PBEsol run on ZnAu₂Ga (P6₃/mmc, no. 194), pressure: 5 GPa finished: cell volume per atom = 16.7 Å³/atom
rVV10 run on C₃H₉ClSi (P2₁/m, no. 11), pressure: 4 GPa finished: cell volume per atom = 8.7 Å³/atom [measured: C3H9ClSi (P21/m) at ambient pressure: volume = 11.72 Å³/atom (157 K, diffraction)]
LDA run on 6R-TaSe2 (R3m), at 1.5 GPa finished: cell volume per atom = 19.8 Å³/atom [measured: TaSe2 (P63/mmc) at ambient pressure: volume = 21.67 Å³/atom (diffraction)]
MACE-MPA-0 (machine-learned potential) run on In₄PAsSb₂ (Aem2, no. 39) finished: cell volume per atom = 31.8 Å³/atom
r2SCAN run on LuCu2O4 (I41/a), +2% uniaxial strain along [001] finished: cell volume per atom = 10.6 Å³/atom
HSE06 run on PtNi₇ (P-6m2, no. 187), +0.5% [11-20] uniaxial strain (remark: doubtful: the cell isn't fully relaxed) finished: cell volume per atom = 12.3 Å³/atom
PBEsol run on PdPt₂Ni₄ (C2/m, no. 12) finished: cell volume per atom = 12.5 Å³/atom
PBEsol run on Sn₃SeTe₂ (P-3m1, no. 164), -0.5% [0001] uniaxial strain finished: cell volume per atom = 29.4 Å³/atom
r2SCAN run on Fe₃Pd (Pmmn, no. 59) finished: cell volume per atom = 13.1 Å³/atom [measured: Fe3Pd (Pm-3m): volume = 13.91 Å³/atom (diffraction)]
MS-PBEl run on PdPb₄ (Ccce, no. 68) finished: cell volume per atom = 27.4 Å³/atom
BEEF-vdW run on ZrMnGe (I4/mmm, no. 139), +1.5% [001] uniaxial strain finished: cell volume per atom = 16.7 Å³/atom
vdW-DF3-opt1 run on Pd₂Au₃CuIn₃ (P-62m, no. 189), pressure: 5 GPa finished: cell volume per atom = 16.6 Å³/atom
MACE-MPA-0 (machine-learned potential) run on KScRu₂O₆ (P4/mmm, no. 123), pressure: 12 GPa finished: cell volume per atom = 11.4 Å³/atom
r2SCAN+rVV10 run on Ge4SiC5 (R3m), at 4 GPa finished: cell volume per atom = 12.1 Å³/atom
CHGNet 0.3.0 (machine-learned potential) run on Sr₂MnWO₆ (P2₁/c, no. 14), biaxial ε_∥ = +2.4%, (100) plane (remark: not the ground state) finished: cell volume per atom = 13.9 Å³/atom [measured: unstrained Sr2MnWO6 (P21/c): volume = 12.92 Å³/atom (diffraction)]
PBEsol run on triniobium aluminide (P4/mmm, no. 123) finished: cell volume per atom = 17.0 Å³/atom
PET-OMAD-S (machine-learned potential) run on TiPdZn₆ (C2/m, no. 12) finished: cell volume per atom = 14.1 Å³/atom
PBEsol run on Ti6ZnSn (P4/mmm), -0.75% biaxial strain in the (001) plane finished: cell volume per atom = 16.3 Å³/atom
PBEsol run on ScInPbBr₆ (P312, no. 149) finished: cell volume per atom = 34.8 Å³/atom
PBEsol run on Zr₃Si (Pm-3m, no. 221) finished: cell volume per atom = 19.3 Å³/atom
rev-vdW-DF2 run on PS2 (C2/m) finished: cell volume per atom = 21.1 Å³/atom
r2SCAN+SOC run on NbMo₅N₃ (P3m1, no. 156) finished: cell volume per atom = 12.2 Å³/atom
r2SCAN run on PtNi3Se6 (R3) finished: cell volume per atom = 18.1 Å³/atom
MACE-MPA-0 (machine-learned potential) run on Sr₂Ca₂Sb₂S (I4/mmm, no. 139) finished: cell volume per atom = 33.4 Å³/atom